Computed values

Formula & Space group & System & lab value & Method & Remark & Result \\
\hline
AcH2 & No. 225 & -0.75% axial strain in the [111] direction & - & r2SCAN+rVV10 & - & mean atomic volume 17.0 Å3/atom \\
Ru3Co5 & Pmm2 & on the lattice of Fe3Co5 & - & WC & - & magnetic moment per atom 0.78 μB per atom \\
AlB2N3 & No. 186 & +1% biaxial (0001) strain at constant perpendicular cell length & - & DFT-LDA & without LO-TO splitting & highest Γ-point phonon frequency 1243 cm^-1 \\
PbMgSe2 & No. 166 & - & - & DFT-LDA & - & C33 102.3 GPa; C44 45.32 GPa; ν_H 0.273; speed of sound (longitudinal, polycrystalline) 4.019 km/s; transverse elastic wave velocity in the polycrystal 2.248 km/s; Θ_D (elastic) 257.8 K \\
Ga3PdEu & No. 63 & - & - & PBE+U & - & magnetic moment per atom 0.00 μB per atom \\
Nb3TaN4 & No. 25 & - & - & DFT (PBE) & doubtful & direction-averaged hole mass m_h (harmonic mean) 0.881 mₑ \\
Zr2BiLiSe6 & No. 25 & pressurized to 1.5 GPa & - & PBE0 & - & calculated minimum direct energy gap 2.349 eV \\
antiperovskite AlTi3N & - & pressurized to 6 GPa & - & DFT (PBEsol) & without LO-TO splitting & highest Γ-point phonon frequency 688 cm^-1 \\
InTe & No. 194 & pressurized to 2 GPa & InTe (P63/mmc): band gap = 2.1 eV (film, 1 layer, scanning tunnelling spectroscopy) & HSE06@PBE & - & calculated minimum direct energy gap 1.103 eV \\
HgI & No. 216 & - & Hg2I2 (I4/mmm): formation enthalpy = -120.9 kJ/mol (298 K) & r2SCAN+D3(BJ) & - & enthalpy of formation -0.07 eV/atom \\
ScGaSi2O7 & No. 5 & - & - & DFT (PBE) & - & enthalpy of formation -2.71 eV/atom \\
AlRu2Nb & No. 123 & +1.2% axial strain in the [100] direction & - & MACE-MPA-0 (machine-learned potential) & - & total energy per atom referenced to zero strain 2.089 meV per atom; stress along the uniaxial loading direction (positive for tension) 3.673 GPa \\
FePt3Ni2 & P2/m & - & - & DFT (PBE) & - & magnetic moment per atom 0.89 μB per atom \\
TiZrSe4 & No. 115 & - & TiZrSe4 (P2/m): volume = 23.13 Å³/atom (diffraction) & DFT (PBEsol) & - & mean atomic volume 21.9 Å3/atom \\
Zn3MgO4 & No. 121 & - & - & PET-OMAD-S (machine-learned potential) & - & mean atomic volume 11.8 Å3/atom \\
MoWO6 & No. 99 & pressurized to 6 GPa & - & PET-MAD-S 1.6 (machine-learned potential) & without LO-TO splitting & highest Γ-point phonon frequency 1033 cm^-1 \\